Simulation summary

| Crystal | Space group | Method | Cell volume per atom [Å^3/atom] | measured |
|---|---|---|---|---|
| monoclinic Bi3SbO2S4 | Cm | r²SCAN | 23.7 | - |
| trigonal SnPt2Se6 | P-31m | r2SCAN+D3(BJ) | 23.9 | - |
| tetragonal Zr4ZnSb | P4/mcc | r²SCAN | 21.5 | - |
| tetragonal CsRbRuCl4Br2 | I-4m2 | r²SCAN | 30.5 | - |
| hexagonal Zr6Al2P | P-62m | GGA-PBEsol | 19.9 | - |
| tetragonal Bi2OS2 | P4/nmm | MACE-MPA-0+D3(BJ) (machine-learned potential) | 21.5 | - |
| monoclinic InGa2As3 | C2 | r2SCAN+D3(BJ)-ATM | 24.3 | - |
| monoclinic GeO2 | C2/m | optPBE-vdW | 10.2 | GeO2 (P42/mnm): volume = 9.26 Å³/atom (diffraction) |
| L10 VRh | - | MS-B86bl | 13.4 | volume = 13.58 Å³/atom (diffraction) |
| rhombohedral CdInSbSe | R3m | PET-OMat-S (machine-learned potential) | 33.4 | - |
| tetragonal Au2Cu | I4/mmm | GGA-PBEsol | 15.2 | - |
| monoclinic CsNa2I3 | C2/m | MACE-MPA-0 (machine-learned potential) | 42.0 | - |
| monoclinic Ti8Al2C3NO2 | Cm | GGA-PBEsol | 11.5 | - |
| Ti2TaMn | P4/mmm | GGA-PBEsol | 14.9 | - |
| tetragonal NbV2Mo | P4/mmm | PET-OMAD-S (machine-learned potential) | 14.6 | - |
| tetragonal La4In2O | I4/mmm | GGA-PBEsol | 28.7 | - |
| L12 Pt3Sn | - | r²SCAN | 16.4 | volume = 16.00 Å³/atom (diffraction) |
| VPd | P4/nmm | PET-OMat-S (machine-learned potential) | 14.4 | - |
| hexagonal Mg2PdGa3 | P63/mmc | PET-OMat-S (machine-learned potential) | 17.5 | - |
| monoclinic InGa2P2Sb | Cm | PET-OMAD-S (machine-learned potential) | 24.3 | - |
| rhombohedral Pb3Sc4O9 | R-3m | r²SCAN | 14.0 | - |
| triclinic Rb2Pt4Se3S3 | P1 | r²SCAN | 25.7 | - |
| rhombohedral ZrTi6Sn3Si | R3m | PET-OMAD-S (machine-learned potential) | 17.8 | - |
| rhombohedral La3Ag2Al7 | R-3m | GGA-PBEsol | 20.7 | - |